DFT results

We ran r2SCAN0 on NaAl11O17 (space group P63/mmc) and found that its calculated lowest direct bandgap is 7.78 eV. When NaAl11O17 (P63/mmc) is measured, the band gap is 6.0 eV (β-alumina).
We ran HSE06 on α-cobalt(II) iodide (space group P-3m1, #164) and found that its formation energy is -0.61 eV atom⁻¹. As measured, CoI2 (P-3m1) has a formation enthalpy of -86 kJ/mol, or -0.297 eV/atom (298 K).
When Be2C (space group Fm-3m) is calculated with r2SCAN+D4, the c$_{33}$ is 612 GPa, the c$_{44}$ is 216 GPa and the c$_{66}$ is 216 GPa.
We ran RPBE on Tl2O (space group R-3m) (remark: it relaxed far from the starting structure) and found that its calculated lowest direct bandgap is 1.21 eV.
We ran r2SCAN+D4 on Gd1 Pd3 (space group Pm-3m, #221) (remark: in its own antiferromagnetic order) and found that its net magnetic moment μ is 0.00 μB/atom. When it is measured, the saturation moment per atom is 1.75 μB (cubic AuCu3 type, 1.8 K, isothermal magnetisation).
We ran vdW-DF2 on Cu1 In3 K2 Se6 (space group C2/c, #15) and found that its lattice constant a is 11.958 Å, its b-axis lattice constant is 11.966 Å, its unit-cell edge length c is 21.889 Å and its lattice angle β is 97.79 degrees.
We ran r2SCAN+D3 on D03 Fe3Ga (space group Fm-3m) and found that its net magnetic moment μ is 1.90 μB/atom.
When hexagonal terbium indate (space group P6$_{3}$cm, #185) is calculated with r2SCAN+D4, the atomic volume is 14.0 Å3/atom. As measured, it has a volume of 14.14 Å³/atom (273 K, diffraction).
We ran B3LYP on IrAs$_{3}$ (iridium triarsenide) (space group Im-3, #204) and found that its calculated lowest direct bandgap is 0.80 eV.
We ran LAK on rock-salt CaO (space group Fm-3m) and found that its TO phonon frequency at Γ is 284 cm⁻¹. In the lab, it shows a zone-centre TO phonon of 8.8 THz, or 294 cm⁻¹ (rock salt, 293 K, inelastic neutron scattering).
We ran PET-OMAD, Reuss's bound at 300 K, on a structure that the potential relaxed and DFT didn't on wurtzite beryllium oxide and found that its bulk modulus B is 196 GPa. When BeO (P63mc) is measured, the bulk modulus is 212 GPa.
We ran vdW-DF-cx on LaB$_{6}$ (lanthanum hexaboride) (space group Pm-3m, #221) and found that its c$_{33}$ is 476 GPa, its c$_{44}$ is 88.5 GPa and its c$_{66}$ is 88.5 GPa. Experiment gives LaB6 (Pm-3m) a C44 of 84 GPa (single crystal, 200 K, ultrasonic).